Calculations on monoclinic Sc3SbSe3Te3 [Pm, no. 6] with HSE03 yield a calculated band gap of 1.20 eV.
With GW (G0W0@PBEsol), we obtain for WMoS4 [Pm] (+2.25% biaxial strain in the (001) plane, other dimensions held) a calculated band gap of 1.11 eV. Experimentally, unstrained WMoS4 (alloy, P63/mmc) has a band gap of 1.4 eV (photoluminescence at ambient conditions).
With RPBE, we obtain for trigonal Ga7AlP8 [P3m1, no. 156] a calculated band gap of 1.34 eV.
Calculations on rhombohedral ZrTaC2 [R-3m, no. 166] (+2% strain applied along the [0001] axis) with DFT (LDA) yield a calculated band gap of 0.00 eV.
With DFT-PBEsol, we obtain for tetragonal PbHfO3 [P4mm, no. 99] (uniaxially strained by +1.6% along [001], zero transverse strain) a calculated band gap of 2.18 eV. As measured, unstrained PbHfO3 (perovskite, Pbam) has a band gap of 3.4 eV (optical measurement).
With DFT-PBE, we obtain for orthorhombic Ga4P2AsSb [Pmm2, no. 25] (-2% isotropic strain within the (100) plane) a calculated band gap of 0.42 eV.
Calculations on cubic Zr3Cu [Pm-3m, no. 221] (uniaxially strained by -1.5% along [111], zero transverse strain) with DFT-PBEsol yield a calculated band gap of 0.00 eV.
Calculations on trigonal NbHf3Se2Te6 [P3m1, no. 156] with DFT (LDA) yield a calculated band gap of 0.00 eV.
With WC, we obtain for orthorhombic RuRhCo2Al4 [Pmm2, no. 25] (+1% strain applied along the [001] axis) a calculated band gap of 0.00 eV.
Calculations on Rh2Sn [Pnma] (+2% uniaxial strain along [010]) with DFT-PBE yield a calculated band gap of 0.00 eV.
Calculations on anatase TiO2 (under 6 GPa) with DFT-r2SCAN yield a calculated band gap of 2.50 eV. Experimentally, TiO2 (anatase, I41/amd) at ambient pressure has a band gap of 3.21 eV (indirect).
With r²SCAN+SOC, we obtain for Mo3CrN4 [P-6m2] (+1.6% biaxial strain in the (0001) plane) a calculated band gap of 0.00 eV.